Calculated properties

compound & symmetry & system & functional & volume [Å³/atom] & lab value \\
\hline
hexagonal C2 Ge1 Hf4 Zn1 & P-6m2 & - & PBEsol & 16 & - \\
orthorhombic Al5 Nb1 Ni1 Ta1 & Pmm2 & - & r2SCAN & 15 & - \\
rhombohedral Mn3 Sb8 Y5 & R-3m & - & PBEsol & 26 & - \\
orthorhombic Ir2 Mg1 Sn2 & Pmmn & - & r²SCAN+rVV10+SOC & 19 & - \\
hexagonal Fe2 Ge1 La1 & P63/mmc & - & MACE-MPA-0 (machine-learned potential) & 19 & - \\
tetragonal As4 Cd1 Cu1 Ge2 & I-4 & - & r2SCAN & 23 & - \\
trigonal F6 Li1 Ti1 Tl1 & P312 & -1.5% biaxial strain in the (0001) plane & PBEsol & 15 & - \\
rhombohedral thorium nitride fluoride & R-3m & - & r2SCAN & 16 & - \\
orthorhombic Cl1 Cs2 I3 Zn1 & Immm & - & rSCAN & 41 & - \\
MgSiO3 post-perovskite & Cmcm & - & HSE06 & 8 & MgSiO3 (Pbca): volume 10.42 Å³/atom (diffraction) \\
tetragonal zirconium orthogermanate & P4/nbm & -1% biaxial strain in the (001) plane & rigid-ion Morse (force field) & 10 & unstrained ZrGeO4 (I41/a): volume 10.41 Å³/atom (diffraction) \\
rhombohedral Hf1 S1 Te1 & R-3m & - & r²SCAN+rVV10 & 27 & - \\
WIr2 & C2/m & - & BEEF-vdW & 15 & - \\
trigonal Ba3 Ca1 O9 Pb2 & P-3m1 & - & MACE-MPA-0 (machine-learned potential) & 17 & - \\
hexagonal As1 Ga1 H1 Rb1 & P63mc & - & MACE-MPA-0+D3(BJ) (machine-learned potential) & 23 & - \\
trigonal Al1 B1 Ga4 P6 & P3m1 & - & r2SCAN & 19 & - \\
orthorhombic Ag1 La1 Si1 Zn2 & Imm2 & - & PET-OMAD-S (machine-learned potential) & 19 & - \\
monoclinic Cr1 Hf1 Na1 Te4 & Cm & spins ferromagnetic & r2SCAN & 31 & - \\
Ir3Co4Rh & P4mm & at 3 GPa & PBEsol & 12 & - \\
Zr3CrAl3Si2 & P-62m & - & SevenNet-l3i5 (machine-learned potential) & 17 & - \\
cubic antiperovskite Ba3SnO & - & -1.5% uniaxial strain along [001] & MACE-MPA-0 (machine-learned potential) & 33 & unstrained Ba3SnO (Pm-3m): volume 32.34 Å³/atom (diffraction) \\
BeSe & P63/mmc & - & PBEsol & 15 & - \\
MgK2SiSe4 & I-42m & - & PET-OMat-S (machine-learned potential) & 32 & - \\
monoclinic Hf1 N6 Y5 & C2/m & at 5 GPa & HSE12s & 13 & - \\